Ba4NiSbO8 (space group Cmmm) by DFT-HSE06 => largest spin moment on one atom 1.122 μB
MnFeIn (space group Pnma) by DFT-r2SCAN => lowest optical phonon at the zone centre (negative if imaginary) 58.89 cm⁻¹
SrPd2Pb2 (space group P4/nmm), fixed SrPd2Sn2 cell by SCAN+rVV10 => density of states within about 0.2 eV of the Fermi level 0.476 states/eV per atom
Mg7CuO8 (space group R-3m) by DFT-PBEsol => volume 9.3 Å³ per atom
Mn4NiC2As (space group P-6m2) by PET-OMat-S (machine-learned potential) => lowest optical phonon at the zone centre (negative if imaginary) 45.43 cm⁻¹
RuCoSi (space group P4/nmm) by SevenNet-l3i5 (machine-learned potential) => bulk modulus 153 GPa
HfPdSi (space group Pnma), -3% biaxial strain in the (001) plane by PET-MAD-S 1.6 (machine-learned potential) => volume 15.4 Å³ per atom [experiment: unstrained HfPdSi (Pnma): volume 16.05 Å³/atom (diffraction)]
BaBiF6 (space group R-3m), under 2 GPa pressure by DFT-r2SCAN => lattice constant a 7.557 Å, lattice constant c 7.625 Å, density 6.081 g/cm³, mean distance to the nearest neighbour 2.212 Å, shortest distance from Ba to its first shell of neighbours 2.753 Å, longest distance from Ba to its first shell of neighbours 2.903 Å
MgCo2Cd (space group P4/mmm) by mBEEF (remark: not the ground state) => net moment 0.81 μB per atom
Na2MoF6 (space group P-31m), ε_biax = +1.5% in the (10-10) plane by DFT-PBEsol => density of states within about 0.2 eV of the Fermi level 0.875 states/eV per atom, spin polarisation near the Fermi level 100 %, largest spin moment on one atom 1.689 μB
TaC (space group P-62m) by DFT-PBEsol => density of states within about 0.2 eV of the Fermi level 0.603 states/eV per atom
CSe2 (space group Pnma) by vdW-DF-cx => volume 30.9 Å³ per atom